Calculated properties

monoclinic SrCaAg₂F₆ [P2₁/c] by r²SCAN => density of states effective mass for electrons 0.55 m_0, conduction-band effective DOS at 300 K 1e+19 cm⁻³, energy separation to the next conduction band 1.70 eV, hole effective mass 7.6 m_0, DOS effective mass m*_DOS (holes) 13 m_0, 300 K effective density of valence-band states NV 1.1e+21 cm⁻³
monoclinic C₄H₄N₆O₄ [P2₁/c] by r²SCAN+rVV10 shifted to the HSE06 gap => refractive index at 589 nm normal to the ab plane 1.51, n (E ∥ b, λ = 589 nm) 2.27, refractive index along the a axis at 589 nm 2.98
Sc3C2Sb [P63/mmc] by r²SCAN => computed fundamental gap including spin–orbit effects 0.00 eV
RhIr2Zn [C2/m] by r²SCAN => V/N 13.9 Å3/atom
tetragonal ThSiS [I4/mmm] by r²SCAN => Th 6d electron count per atom (filled states) 2.6, Th 5f electron count per atom (filled states) 0.6, occupied Th 5f band center relative to the Fermi level -2.45 eV, Si 3p electron count per atom (filled states) 2.7, occupied Si 3p band center relative to the Fermi level -2.47 eV, S 3p electron count per atom (filled states) 4.5
trigonal Ag₂Au₄Zn₉ [P3̄m1] by r²SCAN => V/N 15.7 Å3/atom
tetragonal Mg₄Rh₅Zn [P4/mmm] by r²SCAN => real dielectric function ε1(633 nm) -4.4, optical dielectric constant (imaginary part, 633 nm) 9.7
YPt6B2 [P6/mmm] by r²SCAN => interband ε2 at 3 eV 11, interband ε2 at 5 eV 8.1
monoclinic Li₂Pb₃ThTe₆ [C2/m] by r²SCAN+rVV10 => Pb 6s electron count per atom (filled states) 2.0, Pb 6s-band center vs. VBM (occupied states) -7.56 eV, Pb 6p electron count per atom (filled states) 1.7, Th 6d electron count per atom (filled states) 2.4, Th 5f electron count per atom (filled states) 0.6, Th 5f-band center vs. VBM (occupied states) -1.36 eV
tetragonal Nb₃Cr₂Ru [P4/mmm] by r²SCAN => m(Cr) 0.81 μB
CeAs2P3 [P21/m] by r²SCAN => V/N 21.9 Å3/atom
meridianiite-type MgCrO₄·11H₂O by r²SCAN+rVV10 => V/N 8.9 Å3/atom [measured: volume 9.29 Å³/atom (10 K, diffraction)]